formula, symmetry, system, method, remark, result, measured
chromium sulfide chloride, No. 59, "neutral S self-interstitial, 24 atoms/cell", HSE06 hybrid DFT, -, calculated largest gap near E_F 1.744 eV; calculated gap between the highest occupied and lowest unoccupied levels 1.744 eV; total spin moment per cell 24 μB; largest local spin magnetic moment μ_spin 2.936 μB, -
ZrI₂Cl, No. 38, "substitutional Br impurity at the I site (site 2 of 3), site fraction 1/16", revM06, doubtful, calculated largest gap near E_F 2.509 eV; calculated gap between the highest occupied and lowest unoccupied levels 2.509 eV, -
MgMn₂Cl₆, No. 12, -, DD-r²SCANH, not the ground state, calculated largest gap near E_F 6.635 eV; calculated gap between the highest occupied and lowest unoccupied levels 6.635 eV; largest local spin magnetic moment μ_spin 4.654 μB, -
scheelite-type barium tungstate, No. 88, -, DD-RSH-CAM, -, calculated largest gap near E_F 8.085 eV; calculated gap between the highest occupied and lowest unoccupied levels 8.085 eV, -
Ga₅AlSb₆, No. 25, "neutral O interstitial defect, 24 atoms/cell", SCAN0, -, calculated largest gap near E_F 1.528 eV; calculated gap between the highest occupied and lowest unoccupied levels 1.528 eV, -
MgCd₂Zn₃O₆, No. 6, -, HISS, -, calculated largest gap near E_F 2.640 eV; calculated gap between the highest occupied and lowest unoccupied levels 2.640 eV, -
Y3Sc2In2N7, Imm2, "neutral N vacancy (site 2 of 7), 28-atom cell", HSE06 hybrid DFT, -, calculated largest gap near E_F 0.863 eV; calculated gap between the highest occupied and lowest unoccupied levels 0.000 eV, -
Cd₇Se₃Te₄, No. 1, "substitutional Br impurity at the Te site (site 2 of 4), site fraction 1/8", HSE06 hybrid DFT, -, calculated largest gap near E_F 1.151 eV; calculated gap between the highest occupied and lowest unoccupied levels 0.000 eV, -
In₃GaAl₃P₇, No. 44, "neutral In monovacancy (site 3 of 3), 28 atoms/cell", r²SCAN+D4, -, calculated largest gap near E_F 1.251 eV; calculated gap between the highest occupied and lowest unoccupied levels 0.000 eV, -
Li₂MnF₅, No. 15, -, LMBJ, -, calculated largest gap near E_F 4.090 eV; calculated gap between the highest occupied and lowest unoccupied levels 4.090 eV, -
Sr2B2S5, P1, "neutral B-on-S antisite (site 3 of 5), 36-atom cell", DFT (PBEsol), doubtful, calculated largest gap near E_F 0.707 eV, -
In₃Ga₂P₄As, No. 8, "neutral P monovacancy (site 2 of 4), 30 atoms/cell", SCAN+rVV10, -, calculated largest gap near E_F 0.813 eV; calculated gap between the highest occupied and lowest unoccupied levels 0.000 eV, -
Li₃Ba₂NbN₄, No. 15, -, HSE06 hybrid DFT, -, calculated largest gap near E_F 3.452 eV; calculated gap between the highest occupied and lowest unoccupied levels 3.452 eV, -
Sr₂GdRuO₆, No. 14, "neutral Ru monovacancy, 40 atoms/cell", HISS, not the ground state; doubtful, calculated largest gap near E_F 0.739 eV; calculated gap between the highest occupied and lowest unoccupied levels 0.225 eV; total spin moment per cell 32 μB; largest local spin magnetic moment μ_spin 6.830 μB, -
potassium lutetium tungstate, No. 15, "neutral Lu self-interstitial, 48 atoms/cell", r²SCAN+D3(BJ)-ATM, doubtful: the cell isn't fully relaxed, calculated largest gap near E_F 3.091 eV; calculated gap between the highest occupied and lowest unoccupied levels 0.000 eV, -
aluminum hydride, No. 63, "substitutional Zn impurity at the Al site (site 1 of 2), site fraction 1/18", DFT-LDA, "doubtful: the moment doesn't fit the electron count, so bands are partly filled on this k-mesh", calculated largest gap near E_F 2.079 eV; calculated gap between the highest occupied and lowest unoccupied levels 0.000 eV, "undoped AlH3 (R-3c): optical gap 3.72 eV (powder, UV-vis diffuse reflectance absorption edge)"
Cs₂ScTlI₆, No. 148, -, HSE06 hybrid DFT, -, calculated largest gap near E_F 3.401 eV; calculated gap between the highest occupied and lowest unoccupied levels 3.401 eV, -
alpha-quartz SiO2, P3221, "Na substituting for Si, 5.56% Na", r²SCAN+D3(BJ)-ATM, doubtful: the cell's symmetry or starting geometry may have kept it from a lower structure, calculated largest gap near E_F 5.016 eV; calculated gap between the highest occupied and lowest unoccupied levels 0.000 eV, "undoped SiO2 (hexagonal, P3121): band gap 8.9 eV (direct)"
barium nickelate, No. 186, "substitutional Be impurity at the Ni site, site fraction 1/6", r2SCAN meta-GGA, -, calculated largest gap near E_F 1.189 eV; calculated gap between the highest occupied and lowest unoccupied levels 0.051 eV, -
GaAl₅P₃As₃, No. 6, "neutral P monovacancy (site 2 of 3), 24 atoms/cell", HSE06 hybrid DFT, -, calculated largest gap near E_F 0.935 eV; calculated gap between the highest occupied and lowest unoccupied levels 0.000 eV, -
AlGeTe₃, -, two-dimensional (2D) nanosheet, HSEsol, -, calculated largest gap near E_F 1.880 eV; calculated gap between the highest occupied and lowest unoccupied levels 1.880 eV, -
Rb₃Li₂I₅, No. 71, -, HSE06 hybrid DFT, -, calculated largest gap near E_F 4.445 eV; calculated gap between the highest occupied and lowest unoccupied levels 4.445 eV, -
SnAl₂O₄, No. 40, "neutral Al monovacancy, 42 atoms/cell", HSE06 hybrid DFT, -, calculated largest gap near E_F 2.155 eV; calculated gap between the highest occupied and lowest unoccupied levels 1.513 eV; total spin moment per cell 1 μB; largest local spin magnetic moment μ_spin 0.179 μB, -
beta-BaV₂P₄O₁₄, -, "substitutional Cl impurity at the O site (site 5 of 7), site fraction 1/28", HSE06 hybrid DFT, doubtful, calculated largest gap near E_F 1.308 eV, -
Re2SeTe3, P-1, "neutral Se vacancy, 36-atom cell", HSE06 hybrid DFT, -, calculated largest gap near E_F 0.567 eV; calculated gap between the highest occupied and lowest unoccupied levels 0.567 eV, -
Li₉NS₃, No. 221, "substitutional Pb impurity at the Li site (8-fold site), site fraction 1/36", HSE06 hybrid DFT, -, calculated largest gap near E_F 2.046 eV; calculated gap between the highest occupied and lowest unoccupied levels 0.000 eV, -
Hf₂ZrS₄Se₂, -, "substitutional Nb impurity at the Zr site in a sheet, site fraction 1/4", r²SCAN+rVV10, -, calculated largest gap near E_F 0.656 eV; calculated gap between the highest occupied and lowest unoccupied levels 0.325 eV, -
LiSnBr₃, -, "neutral Li monovacancy in a sheet, 20 atoms/cell", HSE03, -, calculated largest gap near E_F 2.116 eV; calculated gap between the highest occupied and lowest unoccupied levels 0.297 eV; total spin moment per cell 1 μB; largest local spin magnetic moment μ_spin 0.266 μB, -
US₂O₉, No. 2, -, PBEsol+SOC, -, calculated largest gap near E_F 1.921 eV; calculated gap between the highest occupied and lowest unoccupied levels 1.921 eV, -
GaSi₃C₃N, No. 6, "neutral Ga monovacancy, 32 atoms/cell", PBE0-1/3, doubtful, calculated largest gap near E_F 1.317 eV, -
indium monosulfide, No. 58, "substitutional Te impurity at the S site, site fraction 1/16", r²SCAN+rVV10+SOC, -, calculated largest gap near E_F 1.334 eV; calculated gap between the highest occupied and lowest unoccupied levels 1.334 eV, "undoped InS (β, orthorhombic, Pnnm): band gap 2.07 eV (indirect)"
B₄PAs₂Sb, No. 25, "neutral As antisite on the Sb site, 32 atoms/cell", HISS, -, calculated largest gap near E_F 1.672 eV; calculated gap between the highest occupied and lowest unoccupied levels 1.672 eV, -